formula; space group; observed; theory; remark; result
CsZnBrCl3; P1; -; DFT (r2SCAN); -; calculated E_g (direct) 2.50 eV
Li7N2I; Fd-3m; -; hybrid DFT (HSE06); -; calculated E_g (direct) 3.01 eV
Na3AlAs2; Ibam; density = 2.8 g/cm³ (orthorhombic, calculated from lattice parameters, X-ray); r²SCANh; -; "calculated E_g (direct) 2.04 eV; crystal density 2.83 g/cm3; decomposition energy ΔE_d (compound minus competing phases) -43 meV/atom"
BaBiO2Cl; Cmcm; band gap = 3.71 eV (powder, UV-vis diffuse reflectance); hybrid DFT (HSE06); -; "calculated E_g (direct) 4.36 eV; crystal density 6.18 g/cm3; decomposition energy ΔE_d (compound minus competing phases) -52 meV/atom"
CsFeF4; I-42m; -; hybrid DFT (HSE06); -; calculated E_g (direct) 6.68 eV
CdSbO2Cl; Pbcm; -; DFT (r2SCAN); -; calculated E_g (direct) 2.30 eV
KCoO2; P4_12_12; -; DFT (r2SCAN); -; calculated E_g (direct) 0.64 eV
BaCO3; R3m; BaCO3 (Pnma): density = 4.29 g/cm³ (293 K); r²SCAN0; -; "calculated E_g (direct) 7.71 eV; crystal density 4.41 g/cm3; decomposition energy ΔE_d (compound minus competing phases) 22 meV/atom"
InSiSe3; P-31m; -; hybrid DFT (HSE06); -; calculated E_g (direct) 2.11 eV
niobium tribromide; Pmmn; -; hybrid DFT (HSE06); -; calculated E_g (direct) 1.03 eV
AuPO3; Cc; -; hybrid DFT (HSE06); -; "calculated E_g (direct) 3.62 eV; crystal density 4.49 g/cm3; decomposition energy ΔE_d (compound minus competing phases) 8 meV/atom"
NaSmO2; I4_1/amd; -; hybrid DFT (HSE06); 4f levels left out; calculated E_g (direct) 5.20 eV